V2GaSn2 (Cmce): theory against experiment

Volume. In the lab it is 17.69 Å³/atom (diffraction). Calculations give 17.93 Å³/atom with GGA-PBE and 17.83 Å³/atom with r²SCAN.